First-principles data

Formula  Space group  Case  Method  Remark  Result  measured
RuCo3  P-6m2  -  optPBE-vdW  -  electronic DOS in a window of about ±0.2 eV centered on the Fermi energy 1.054 states/eV per atom; Fermi velocity averaged over the Fermi surface 3.332 10⁵ m/s; spin polarization P close to the Fermi level -20.16 %; maximum spin magnetic moment on a single atom 1.591 Bohr magnetons  -
ZrGe  Pnma  (110) facet, 5.1 Å film  BEEF-vdW  -  electronic DOS in a window of about ±0.2 eV centered on the Fermi energy 0.700 states/eV per atom  -
Ti3WRu2  P4/mmm  (110) facet, 8.7 Å film  r²SCAN  -  electronic DOS in a window of about ±0.2 eV centered on the Fermi energy 0.962 states/eV per atom  -
NiCu2Sn4  R-3m  (0001) surface, 8.8 Å film  HSE12s  -  electronic DOS in a window of about ±0.2 eV centered on the Fermi energy 0.458 states/eV per atom  -
Fe  Fm-3m  (001) facet, 6.8 Å film  GGA-PBEsol  -  electronic DOS in a window of about ±0.2 eV centered on the Fermi energy 1.026 states/eV per atom; spin polarization P close to the Fermi level -27.64 %  -
BaCa2Au2  Cmc21  (010) facet, 14.6 Å film  r²SCAN  doubtful  electronic DOS in a window of about ±0.2 eV centered on the Fermi energy 0.727 states/eV per atom  -
CrPdAs  Pnma  (001) facet, 15.1 Å film  v2-sregTM  -  electronic DOS in a window of about ±0.2 eV centered on the Fermi energy 0.396 states/eV per atom; spin polarization P close to the Fermi level 47.53 %; maximum spin magnetic moment on a single atom 3.354 Bohr magnetons  -
Nb4Pt  Fmmm  (100) facet, 3.4 Å film  GGA-PBEsol  doubtful  electronic DOS in a window of about ±0.2 eV centered on the Fermi energy 1.178 states/eV per atom  -
YAl  -  thin film exposing the (001) face, about 11 Å thick, with Ga for the outermost Al  HSE  -  electronic DOS in a window of about ±0.2 eV centered on the Fermi energy 0.597 states/eV per atom  -
FeAuZn  P4/nmm  -  GGA-PBEsol  -  electronic DOS in a window of about ±0.2 eV centered on the Fermi energy 0.693 states/eV per atom; spin polarization P close to the Fermi level -27.63 %; maximum spin magnetic moment on a single atom 2.193 Bohr magnetons  -
Sr2PtAl  R3m  (11-20) facet, 6.5 Å film  optB88-vdW  -  electronic DOS in a window of about ±0.2 eV centered on the Fermi energy 0.790 states/eV per atom  -
SnSi3CGe3  R3m  (11-20) facet, 5.7 Å film  GGA-PBEsol  -  electronic DOS in a window of about ±0.2 eV centered on the Fermi energy 0.447 states/eV per atom  -
IrAl3  Pnma  (110) facet, 7.8 Å film  r²SCAN  doubtful  electronic DOS in a window of about ±0.2 eV centered on the Fermi energy 0.277 states/eV per atom  -
NdPt  Cmcm  -  HSE  -  electronic DOS in a window of about ±0.2 eV centered on the Fermi energy 0.598 states/eV per atom; spin polarization P close to the Fermi level 11.75 %; maximum spin magnetic moment on a single atom 3.052 Bohr magnetons  ordered moment = 2.34 μB (for Nd, give or take 0.2, at 4.2 K, by neutron diffraction, on a polycrystal)
V4Mo  R-3m  -  vdW-DF2  -  electronic DOS in a window of about ±0.2 eV centered on the Fermi energy 1.408 states/eV per atom  -
Ta2Nb5Co6  R-3m  (10-11) surface, 4.2 Å film  GGA-PBEsol  -  electronic DOS in a window of about ±0.2 eV centered on the Fermi energy 1.321 states/eV per atom; spin polarization P close to the Fermi level -5.87 %; maximum spin magnetic moment on a single atom 0.651 Bohr magnetons  -
La5P4As  -  thin film exposing the (001) face, about 11 Å thick ({110} on the underlying cubic axes)  GGA-PBEsol  -  electronic DOS in a window of about ±0.2 eV centered on the Fermi energy 0.364 states/eV per atom  -
Nb3SiN  Cmcm  (110) surface, 6.3 Å film  r2SCAN+rVV10+SOC  -  electronic DOS in a window of about ±0.2 eV centered on the Fermi energy 0.590 states/eV per atom  -
Nb2WCrC2  P4mm  (110) surface, 11.1 Å film  GGA-PBEsol  -  electronic DOS in a window of about ±0.2 eV centered on the Fermi energy 0.653 states/eV per atom  -
SrMgGaGe2  I-4m2  -  HSE  -  electronic DOS in a window of about ±0.2 eV centered on the Fermi energy 0.276 states/eV per atom  -
Mg3PdIn  C2/m  (100) facet, 10.2 Å film  SCAN+rVV10  doubtful  electronic DOS in a window of about ±0.2 eV centered on the Fermi energy 0.368 states/eV per atom  -
Ta4WC5  C2/m  (100) facet, 13.5 Å film  vdW-DF-cx  -  electronic DOS in a window of about ±0.2 eV centered on the Fermi energy 0.430 states/eV per atom  -
DyAu2Al2  P4/nmm  (100) facet, 4.3 Å film  PBEsol+U  -  electronic DOS in a window of about ±0.2 eV centered on the Fermi energy 0.740 states/eV per atom; spin polarization P close to the Fermi level 12.48 %; maximum spin magnetic moment on a single atom 5.023 Bohr magnetons  -
TaCoNi2  -  (100) film, about 7 Å thick, with Mn for the outermost Co  HSE  -  electronic DOS in a window of about ±0.2 eV centered on the Fermi energy 0.331 states/eV per atom; spin polarization P close to the Fermi level -2.76 %; maximum spin magnetic moment on a single atom 4.237 Bohr magnetons  -
Ta4VMo  P4/mmm  -  r2SCAN+SOC  -  electronic DOS in a window of about ±0.2 eV centered on the Fermi energy 1.159 states/eV per atom  -
Sr2Ca2Mg  I4/mmm  (110) surface, 11.7 Å film  r²SCAN  -  electronic DOS in a window of about ±0.2 eV centered on the Fermi energy 1.029 states/eV per atom  -
Au2InSn  Pmmn  (100) facet, 4.2 Å film  r2SCAN+SOC  -  electronic DOS in a window of about ±0.2 eV centered on the Fermi energy 0.425 states/eV per atom  -
Ti3Nb2Ru5  P4/mmm  (110) surface, 8.7 Å film  HSE  -  electronic DOS in a window of about ±0.2 eV centered on the Fermi energy 0.428 states/eV per atom  -
RhPt2Bi4  -  thin film exposing the (001) face, about 12 Å thick (on the ordered crystal's own axes)  MGGAC  -  electronic DOS in a window of about ±0.2 eV centered on the Fermi energy 0.564 states/eV per atom  -
CuTiGe  P63mc  (11-20) surface, 8.1 Å film  GGA-PBEsol  -  electronic DOS in a window of about ±0.2 eV centered on the Fermi energy 0.733 states/eV per atom  -
YZnGa3  -  (100) film, about 8 Å thick  LDA  doubtful  electronic DOS in a window of about ±0.2 eV centered on the Fermi energy 0.327 states/eV per atom  -
In6GaBi2  -  thin film exposing the (001) face, about 8 Å thick (on the ordered crystal's own axes), with Sn for the outermost In  AM05  doubtful  electronic DOS in a window of about ±0.2 eV centered on the Fermi energy 0.564 states/eV per atom  -